First-principles data

According to r²SCAN, Mg$_{3}$Sc$_{2}$Si$_{3}$O$_{12}$ (I$\bar{4}$2d, no. 122) has a clamped-ion permittivity ε$_{∞}$ computed with the r2SCAN functional of 3.16. According to r²SCAN, TlCl$_{3}$ (P6$_{3}$/m, no. 176) has a clamped-ion permittivity ε$_{∞}$ computed with the r2SCAN functional of 3.79. At the r²SCAN level, defect stannite ZnIn2Se4 (I-42m) shows a clamped-ion permittivity ε$_{∞}$ computed with the r2SCAN functional of 6.86. In experiments on ZnIn2Se4 (I-4), the electronic permittivity is 6.84 (film, nanostructure, transmittance and reflectance). At the r²SCAN level, KAgF$_{4}$ (I4/mcm, no. 140) shows a clamped-ion permittivity ε$_{∞}$ computed with the r2SCAN functional of 2.38. According to r²SCAN, 3R-MoS2 (R3m) has a clamped-ion permittivity ε$_{∞}$ computed with the r2SCAN functional of 11.75. Measurements on MoS2 (2H, P63/mmc) find an electronic permittivity of 6.25 (along c, infrared reflectivity). At the r²SCAN level, NaLi$_{2}$AlF$_{6}$ (Pna2$_{1}$, no. 33) shows a clamped-ion permittivity ε$_{∞}$ computed with the r2SCAN functional of 1.87. At the r²SCAN level, KLiSO4 (P63) shows a clamped-ion permittivity ε$_{∞}$ computed with the r2SCAN functional of 2.19. At the r²SCAN level, celestine (SrSO$_{4}$) shows a clamped-ion permittivity ε$_{∞}$ computed with the r2SCAN functional of 2.68. According to r²SCAN, MgSiF$_{6}$ (R$\bar{3}$, no. 148) has a clamped-ion permittivity ε$_{∞}$ computed with the r2SCAN functional of 1.84. According to r²SCAN, Rh$_{2}$O$_{3}$ (R$\bar{3}$m, no. 166) has a clamped-ion permittivity ε$_{∞}$ computed with the r2SCAN functional of 14.73. At the r²SCAN level, CaIn$_{2}$P$_{2}$ (P6$_{3}$/mmc, no. 194) shows a clamped-ion permittivity ε$_{∞}$ computed with the r2SCAN functional of 10.02. At the r²SCAN level, Zn2VN3 (Cmc21) shows a clamped-ion permittivity ε$_{∞}$ computed with the r2SCAN functional of 8.10. According to r²SCAN, Au$_{2}$O$_{3}$ (Fdd2, no. 43) has a clamped-ion permittivity ε$_{∞}$ computed with the r2SCAN functional of 8.05. At the r²SCAN level, BaAuTeF (P4/nmm, no. 129) shows a clamped-ion permittivity ε$_{∞}$ computed with the r2SCAN functional of 7.41. At the r²SCAN level, LuThNbO$_{6}$ (Imm2, no. 44) shows a clamped-ion permittivity ε$_{∞}$ computed with the r2SCAN functional of 5.61. At the r²SCAN level, Rb$_{3}$VO$_{4}$ (P2$_{1}$, no. 4) shows a clamped-ion permittivity ε$_{∞}$ computed with the r2SCAN functional of 2.73. According to r²SCAN, SrZrO$_{3}$ (Pnma, no. 62) has a clamped-ion permittivity ε$_{∞}$ computed with the r2SCAN functional of 4.25. According to r²SCAN, Cs2Rb3Li2F7 (I4/mmm) has a clamped-ion permittivity ε$_{∞}$ computed with the r2SCAN functional of 2.19. According to r²SCAN, KLi$_{2}$PS$_{4}$ (I$\bar{4}$2m, no. 121) has a clamped-ion permittivity ε$_{∞}$ computed with the r2SCAN functional of 3.89. At the r²SCAN level, RbBa$_{2}$Nb$_{3}$O$_{10}$ (P1, no. 1) shows a clamped-ion permittivity ε$_{∞}$ computed with the r2SCAN functional of 4.68. According to r²SCAN, Na$_{2}$MgC$_{4}$ (I$\bar{4}$2d, no. 122) has a clamped-ion permittivity ε$_{∞}$ computed with the r2SCAN functional of 2.43. At the r²SCAN level, AgBr (P4$_{2}$/mmc, no. 131) shows a clamped-ion permittivity ε$_{∞}$ computed with the r2SCAN functional of 3.97. In the lab, AgBr (Fm-3m) shows an electronic permittivity of 4.6 (from n squared). According to r²SCAN, RbSrCl3 (P4/mmm) has a clamped-ion permittivity ε$_{∞}$ computed with the r2SCAN functional of 2.55. At the r²SCAN level, CaGe(PO$_{4}$)$_{2}$ (C2/c, no. 15) shows a clamped-ion permittivity ε$_{∞}$ computed with the r2SCAN functional of 2.86.